Computed values

formula  symmetry  system  functional  result  experimental value
ruthenium(VIII) oxide  C2/c  +2% (001) biaxial strain  GW (G0W0 from r²SCAN)  calculated smallest direct gap 5.016 eV  -
SrCuO2  Cmcm  +2% uniaxial strain along [010], other dimensions held  PBEsol+DMFT  calculated band-gap energy 3.09 eV  SrCuO2 (Cmcm): optical gap = 1.42 eV (roughly, for light polarised along the Cu–O chains, at 300 K, by optical absorption and photoreflectance, on a single crystal)